Computed values

[r²SCAN+rVV10] PtZrS3Se (No. 8): electron band mass = 0.47 mₑ
[DFT-r2SCAN] Zr3CN2 (No. 8), cell parameters taken from Nb3CN2: DOS near EF (about ±0.2 eV) = 0.452 states/eV per atom, Drude plasma energy ħω_p averaged over directions = 4.012 eV, directionally averaged resistivity–mean free path product = 13.14 10⁻¹⁶ Ω m²
[DFT-r2SCAN] Cd6Se4TeS (No. 8): directionally averaged hole effective mass (harmonic mean) = 0.279 mₑ
[GFN1-xTB (tight binding)] Pt (I4/mmm): volume = 17 Å^3/atom; vs observed: Pt (Fm-3m): volume = 15.09 Å³/atom (diffraction)
[DFT-r2SCAN] Zn6S5Te (No. 8), uniaxially strained by -1% along [010]: calculated minimum direct band gap = 1.264 eV
[DFT-HSE06] intermetallic Sc2AgCu (No. 63): volume = 19 Å^3/atom
[MACE-MPA-0 (machine-learned potential)] FeNi2Ge (iron nickel germanide) (No. 225): C11 = 145.2 GPa, C12 = 177.5 GPa, C44 = 84.77 GPa
[DFT-PBEsol] SrGdO4 (strontium gadolinium oxide) (No. 8) (remark: doubtful: the cells may be in different spin or electronic states, so their differences needn't come from the stated change): frequency of the lowest Γ-point optical mode (negative values denote imaginary frequencies) = 104.2 cm-1